formula, space group, case, experimental value, functional, result
wurtzite GaN, P63mc, -, "shear modulus = 121 GPa (wurtzite, single crystal, indentation), Young's modulus = 320 GPa, C11 = 390 GPa (298 K), C12 = 145 GPa (single crystal, 300 K), C13 = 106 GPa (wurtzite, single crystal, bulk), C33 = 393.8 GPa (wurtzite, 0 K, through-thickness acoustic resonance)", GFN1-xTB (tight binding), isotropic shear modulus μ (Hill approximation) 52.92 GPa; Young's modulus (Voigt–Reuss–Hill average) 134.4 GPa; C11 175.6 GPa; C12 64.42 GPa; C13 49.41 GPa; C33 201.2 GPa
tetragonal Ba2BiNbO6, P4/mmm, -, -, CHGNet 0.3.0 (machine-learned potential), isotropic shear modulus μ (Hill approximation) 36.20 GPa; Young's modulus (Voigt–Reuss–Hill average) 98.33 GPa; C11 227.9 GPa; C12 83.64 GPa; C13 61.99 GPa; C33 180.7 GPa
infinite-layer CaFeO2, P4/mmm, -, -, PET-OMat-S (machine-learned potential), isotropic shear modulus μ (Hill approximation) 51.33 GPa; Young's modulus (Voigt–Reuss–Hill average) 131.3 GPa; C11 235.6 GPa; C12 121.0 GPa; C13 18.15 GPa; C33 160.0 GPa
Zn2HfSnO6, R3, -, -, SevenNet-l3i5 (machine-learned potential), isotropic shear modulus μ (Hill approximation) 69.80 GPa; Young's modulus (Voigt–Reuss–Hill average) 183.3 GPa; C11 282.4 GPa; C12 133.2 GPa; C13 108.3 GPa; C33 221.5 GPa
ZnSnSi2O7, C2, -, -, rigid-ion Morse (force field), isotropic shear modulus μ (Hill approximation) 80.47 GPa; Young's modulus (Voigt–Reuss–Hill average) 206.6 GPa
Na2TaNbO6, P4/mmm, -, -, SevenNet-0 (machine-learned potential), isotropic shear modulus μ (Hill approximation) 97.06 GPa; Young's modulus (Voigt–Reuss–Hill average) 248.2 GPa; C11 404.5 GPa; C12 78.38 GPa; C13 77.76 GPa; C33 405.5 GPa
trigonal CrTiTaN3, P-3m1, -, -, PET-OMat-S (machine-learned potential), isotropic shear modulus μ (Hill approximation) 115.9 GPa; Young's modulus (Voigt–Reuss–Hill average) 300.7 GPa; C11 415.2 GPa; C12 155.9 GPa; C13 192.4 GPa; C33 319.2 GPa
Cs2ZrI6, Fm-3m, -, -, r2SCAN meta-GGA, isotropic shear modulus μ (Hill approximation) 5.57 GPa; Young's modulus (Voigt–Reuss–Hill average) 14.11 GPa; C11 15.13 GPa; C12 7.61 GPa; C44 7.25 GPa
hexagonal Sr6GaAs5, P63/mcm, -, -, PET-OMAD-S (machine-learned potential), isotropic shear modulus μ (Hill approximation) 19.37 GPa; Young's modulus (Voigt–Reuss–Hill average) 47.84 GPa; C11 58.41 GPa; C12 14.64 GPa; C13 16.68 GPa; C33 57.94 GPa
tetragonal La2SbF2Cl, P4mm, at the lattice parameters of La2AsF2Cl, -, r2SCAN meta-GGA, isotropic shear modulus μ (Hill approximation) 36.14 GPa; Young's modulus (Voigt–Reuss–Hill average) 96.79 GPa; C11 155.8 GPa; C12 62.62 GPa; C13 85.06 GPa
monoclinic InGa5P6, Cm, -, -, GFN1-xTB (tight binding), "isotropic shear modulus μ (Hill approximation) 37.13 GPa; Young's modulus (Voigt–Reuss–Hill average) 94.88 GPa; Poisson's ratio (Voigt–Reuss–Hill average) 0.278; Vickers hardness (empirical model) 5.607 GPa; speed of sound (longitudinal, polycrystalline) 5.547 km/s; vt (polycrystal) 3.078 km/s"
rhombohedral ordered PbS0.5Se0.5, R-3m, -, -, DFT-LDA, "isotropic shear modulus μ (Hill approximation) 35.60 GPa; Young's modulus (Voigt–Reuss–Hill average) 89.64 GPa; Poisson's ratio (Voigt–Reuss–Hill average) 0.259; speed of sound (longitudinal, polycrystalline) 3.594 km/s; vt (polycrystal) 2.050 km/s; Debye temperature derived from elastic moduli 229.7 K"
orthorhombic LiLaCdAs2, Pmmm, -, -, PET-OMat-S (machine-learned potential), "isotropic shear modulus μ (Hill approximation) 27.79 GPa; Young's modulus (Voigt–Reuss–Hill average) 71.23 GPa; Poisson's ratio (Voigt–Reuss–Hill average) 0.282; speed of sound (longitudinal, polycrystalline) 3.873 km/s; vt (polycrystal) 2.135 km/s; Debye temperature derived from elastic moduli 251.9 K"
zinc-blende BP, F-43m, -, "shear modulus = 136 GPa, Young's modulus = 324 GPa, C11 = 354 GPa (single crystal, picosecond interferometry at room temperature), C12 = 100 GPa (zincblende, 298 K, Brillouin scattering), C44 = 160 GPa (293 K)", DFT (PBE), isotropic shear modulus μ (Hill approximation) 165.7 GPa; Young's modulus (Voigt–Reuss–Hill average) 370.0 GPa; C11 343.4 GPa; C12 69.70 GPa; C44 188.2 GPa
hexagonal Hf3Ta2Ga3, P63/mcm, -, -, PET-OMat-S (machine-learned potential), isotropic shear modulus μ (Hill approximation) 76.83 GPa; Young's modulus (Voigt–Reuss–Hill average) 194.9 GPa; C11 246.9 GPa; C12 121.2 GPa; C13 52.45 GPa; C33 318.1 GPa
hexagonal close-packed Ru, -, -, "shear modulus = 172 GPa, Young's modulus = 414 GPa (hcp, 293 K, static), C11 = 576.3 GPa (hexagonal, single crystal, 293 K, ultrasonic), C12 = 188 GPa, C13 = 168 GPa (hcp, 300 K), C33 = 626 GPa (single crystal, 295 K, picosecond acoustics)", EAM (force field), isotropic shear modulus μ (Hill approximation) 192.4 GPa; Young's modulus (Voigt–Reuss–Hill average) 506.5 GPa; C11 681.4 GPa; C12 324.8 GPa; C13 334.9 GPa; C33 792.1 GPa
rock-salt LaSb, -, -, -, DFT (PBE), isotropic shear modulus μ (Hill approximation) 29.27 GPa; Young's modulus (Voigt–Reuss–Hill average) 73.97 GPa; C11 126.8 GPa; C12 14.93 GPa; C44 18.39 GPa; Poisson's ratio (Voigt–Reuss–Hill average) 0.264
tetragonal TlAlSe2, I4/mcm, at the lattice parameters of TlGaSe2, -, DFT-LDA, isotropic shear modulus μ (Hill approximation) 19.70 GPa; Young's modulus (Voigt–Reuss–Hill average) 50.63 GPa; C11 59.49 GPa; C12 24.27 GPa; C13 22.67 GPa
AuAlO2, R-3m, -, -, PBEsol+U+D3, isotropic shear modulus μ (Hill approximation) 60.06 GPa; Young's modulus (Voigt–Reuss–Hill average) 163.5 GPa; C11 341.0 GPa; C12 100.8 GPa; C13 96.70 GPa
orthorhombic CaSnS2, Cmmm, -, -, PET-OMat-S (machine-learned potential), "isotropic shear modulus μ (Hill approximation) 30.54 GPa; Young's modulus (Voigt–Reuss–Hill average) 77.24 GPa; highest zone-center phonon frequency of the computed cell 232.8 cm^-1; Poisson's ratio (Voigt–Reuss–Hill average) 0.265; speed of sound (longitudinal, polycrystalline) 5.007 km/s; vt (polycrystal) 2.833 km/s"
orthorhombic Mg2ZrO4, Imma, -, -, rigid-ion Morse (force field), "isotropic shear modulus μ (Hill approximation) 60.99 GPa; Young's modulus (Voigt–Reuss–Hill average) 160.5 GPa; Poisson's ratio (Voigt–Reuss–Hill average) 0.316; speed of sound (longitudinal, polycrystalline) 7.503 km/s; vt (polycrystal) 3.893 km/s; Debye temperature derived from elastic moduli 566.4 K"
NaInF4, R-3m, -, -, PET-MAD-S 1.6 (machine-learned potential), isotropic shear modulus μ (Hill approximation) 28.63 GPa; Young's modulus (Voigt–Reuss–Hill average) 75.48 GPa; C11 125.1 GPa; C12 70.94 GPa; C13 40.70 GPa; C33 89.08 GPa
Ni3Fe3Sn2, P-6m2, -, -, MACE-MPA-0 (machine-learned potential), isotropic shear modulus μ (Hill approximation) 51.71 GPa; Young's modulus (Voigt–Reuss–Hill average) 137.7 GPa; C11 196.5 GPa; C12 109.0 GPa; C13 91.36 GPa; C33 255.6 GPa
Ti3NbCo8, R3m, -, -, SevenNet-l3i5 (machine-learned potential), isotropic shear modulus μ (Hill approximation) 62.97 GPa; Young's modulus (Voigt–Reuss–Hill average) 169.6 GPa; C11 275.1 GPa; C12 139.4 GPa; C13 134.0 GPa; C33 292.4 GPa
orthorhombic Ga3PAs2, Imm2, -, -, PET-OMAD-S (machine-learned potential), "isotropic shear modulus μ (Hill approximation) 39.18 GPa; Young's modulus (Voigt–Reuss–Hill average) 98.86 GPa; Poisson's ratio (Voigt–Reuss–Hill average) 0.262; Vickers hardness (empirical model) 5.916 GPa; speed of sound (longitudinal, polycrystalline) 4.949 km/s; vt (polycrystal) 2.812 km/s"
monoclinic ordered In0.5Ga0.5Sb, Cm, -, -, PET-MAD-S 1.6 (machine-learned potential), isotropic shear modulus μ (Hill approximation) 24.28 GPa; Young's modulus (Voigt–Reuss–Hill average) 61.68 GPa
RhCo7, C2/m, -, -, PET-OMat-S (machine-learned potential), "isotropic shear modulus μ (Hill approximation) 88.09 GPa; Young's modulus (Voigt–Reuss–Hill average) 224.3 GPa; Poisson's ratio (Voigt–Reuss–Hill average) 0.273; speed of sound (longitudinal, polycrystalline) 5.482 km/s; vt (polycrystal) 3.063 km/s; Debye temperature derived from elastic moduli 451.2 K"
tetragonal SnSc2Se4, I-4m2, -, -, PET-MAD-S 1.6 (machine-learned potential), isotropic shear modulus μ (Hill approximation) 29.95 GPa; Young's modulus (Voigt–Reuss–Hill average) 76.52 GPa; C11 127.0 GPa; C12 38.45 GPa; C13 19.41 GPa; C33 111.3 GPa
tetragonal ordered TlIn0.5Ga0.5Se2, I-42m, -, -, DFT (PBEsol), isotropic shear modulus μ (Hill approximation) 15.15 GPa; Young's modulus (Voigt–Reuss–Hill average) 39.23 GPa; C11 48.19 GPa; C12 19.65 GPa; C13 18.72 GPa
trigonal Li2FeP2Te6, P312, -, -, PET-OMat-S (machine-learned potential), isotropic shear modulus μ (Hill approximation) 12.44 GPa; Young's modulus (Voigt–Reuss–Hill average) 31.70 GPa; C11 65.93 GPa; C12 19.55 GPa; C13 6.69 GPa; C33 31.38 GPa
orthorhombic LiTi2N3, Cmcm, -, -, DFT (PBEsol), "isotropic shear modulus μ (Hill approximation) 73.39 GPa; Young's modulus (Voigt–Reuss–Hill average) 187.6 GPa; Poisson's ratio (Voigt–Reuss–Hill average) 0.278; speed of sound (longitudinal, polycrystalline) 8.085 km/s; vt (polycrystal) 4.482 km/s; Debye temperature derived from elastic moduli 669.1 K"
cubic SrCdHf2O6, Fm-3m, -, -, DFT (PBEsol), isotropic shear modulus μ (Hill approximation) 89.53 GPa; Young's modulus (Voigt–Reuss–Hill average) 230.0 GPa; C11 368.1 GPa; C12 82.87 GPa; C44 64.96 GPa; Poisson's ratio (Voigt–Reuss–Hill average) 0.284